Y3InS [Pnma]; r2SCAN+rVV10; energy above hull 10 meV/atom; states at Fermi level 0.48 per eV per atom; unenhanced Sommerfeld coefficient 5.65 mJ/(mol K²)
tetragonal intermetallic Nb₅Mn₄Fe [P4/mmm, No. 123]; r2SCAN; energy above hull 78 meV/atom
SmCu4Ag [F-43m]; r2SCAN; energy above hull 0.0 meV/atom
tetragonal intermetallic MgIn₅Ga [P4/mmm, No. 123]; r2SCAN; energy above hull 67 meV/atom
monoclinic intermetallic In₅Sn₂ [C2/m, No. 12]; r2SCAN; energy above hull 77 meV/atom
cubic potassium silver fluoride (K₃Ag₄F₁₂) [Im-3, No. 204]; r2SCAN; energy above hull 3 meV/atom
Sm3Ru [Pnma]; r2SCAN; energy above hull 0.0 meV/atom
triclinic rubidium potassium oxide (RbK₆O₂) [P-1, No. 2]; r2SCAN+rVV10; energy above hull 46 meV/atom; cohesive energy 2.10 eV/atom; states at Fermi level 0.23 per eV per atom; unenhanced Sommerfeld coefficient 4.86 mJ/(mol K²); density 1.23 g/cm³
triclinic C₁₀H₁₆Eu₂Mo₄N₂O₂₂ [P1, No. 1]; r2SCAN+U+rVV10 (remark: One compound that might be among its lowest competing phases, Eu4Mo4O11 (from the Materials Project, space group Pbam, with 76 atoms in its primitive cell), went uncalculated, so the energy above the hull may be too low); energy above hull 163 meV/atom
Cr3AlC [Pm-3m]; r2SCAN; energy above hull 86 meV/atom
monoclinic intermetallic PdIn₈Sn₂ [C2/m, No. 12]; r2SCAN; energy above hull 64 meV/atom
In5Ga2 [P-1]; r2SCAN; energy above hull 60 meV/atom
orthorhombic intermetallic Sm₃Rh [Pnma, No. 62]; r2SCAN; energy above hull 0.0 meV/atom
tetragonal strontium iridium silicide (SrIr₂Si₂) [I4/mmm, No. 139]; r2SCAN; energy above hull 9 meV/atom
monoclinic intermetallic Ba₄RhPd [C2/c, No. 15]; r2SCAN+rVV10; energy above hull 32 meV/atom; cohesive energy 3.48 eV/atom; states at Fermi level 0.49 per eV per atom; unenhanced Sommerfeld coefficient 6.90 mJ/(mol K²); density 5.00 g/cm³
rhombohedral zirconium carbide (Zr₅C₄) [R-3m, No. 166]; r2SCAN; energy above hull 49 meV/atom; states at Fermi level 0.27 per eV per atom; unenhanced Sommerfeld coefficient 5.67 mJ/(mol K²)